Simulation summary

CaAuBi (space group F-43m) / DFT-PBEsol / calculated energy gap 0.0 eV
wurtzite ZnS (space group P63mc), -1% uniaxial strain along [0001] / HSE06@PBE / calculated energy gap 3.5 eV [measured: unstrained ZnS (2H, P63mc): band gap = 3.91 eV (2 K, gap at Gamma)]
Mg2CdN2 (space group P-3m1) / hybrid DFT (HSE06) / calculated energy gap 1.5 eV
w-BN (space group P63mc) / GW (G0W0 from PBEsol) / calculated energy gap 6.7 eV [measured: BN (h-BN, P63/mmc): band gap = 6.1 eV]
cubic Li3Sb, [111] axis strained uniaxially by -0.5% / DFT-PBEsol / calculated energy gap 0.7 eV [measured: unstrained Li3Sb (β, Fm-3m): band gap = 1.25 eV]
AlGa2P2As (space group P3m1) / HSE06@PBE / calculated energy gap 2.2 eV
half-Heusler InLiSi / hybrid DFT (HSE06) / calculated energy gap 0.5 eV
AlScN2 (space group P4/mmm) / LDA (VWN) / calculated energy gap 0.6 eV
zinc-blende CdTe (space group F-43m), +3.6% biaxial strain parallel to (001), zero out-of-plane strain / GW (G0W0 from PBE) / calculated energy gap 1.1 eV [measured: unstrained CdTe (sphalerite, F-43m): band gap = 1.5 eV (at Γ)]
GaInN2 (space group P-4m2) / DFT-PBE / calculated energy gap 0.2 eV [measured: In0.5Ga0.5N (alloy, wurtzite, P63mc): band gap = 1.75 eV (film, 295 K, optical absorption)]
C15 W2Hf (space group Fd-3m) / DFT-PBEsol / calculated energy gap 0.0 eV
2H-SiC (space group P63mc), P = 4 GPa / HSE06+D3(BJ) / calculated energy gap 3.2 eV [measured: SiC (2H, P63mc) at ambient pressure: band gap = 3.2 eV]
rock-salt TlCl / PBE0 / calculated energy gap 3.6 eV [measured: TlCl (Pm-3m): band gap = 3.2 eV (single crystal, luminescence excitation spectra)]
A15 CoV3 / revPBE / calculated energy gap 0.0 eV
HfZrN2 (space group P4/mmm) / DFT-PBEsol / calculated energy gap 0.0 eV
TiPbO3 (space group P4mm), +2% (001) biaxial strain / r2SCAN0 / calculated energy gap 3.9 eV
Ba2Si (space group Pnma) / DFT-PBEsol / calculated energy gap 0.0 eV
B20 CoSi, P = 3 GPa / DFT (LDA) / calculated energy gap 0.0 eV
zinc-blende ZnSe (space group F-43m) / PBE0@PBE / calculated energy gap 3.1 eV [measured: band gap = 2.7 eV (zincblende, 298 K)]
rock-salt NaCl (space group Fm-3m), [110] axis strained uniaxially by -0.8% / HSE06@PBE / calculated energy gap 6.5 eV [measured: unstrained NaCl (NaCl structure, Fm-3m): band gap = 8.6 eV]
AlLa2Cu3O6 (space group C2/m) / hybrid DFT (HSE06) / calculated energy gap 3.3 eV
tetragonal AuCsCl3 perovskite / revPBE+D3(BJ) / calculated energy gap 0.6 eV
Mo2N (space group P42/mnm) / DFT-PBEsol / calculated energy gap 0.0 eV [measured: Mo2N (phase not stated): band gap = 0 eV (a metal, no gap)]
AlAu2Li (space group Fm-3m) / DFT-PBEsol / calculated energy gap 0.0 eV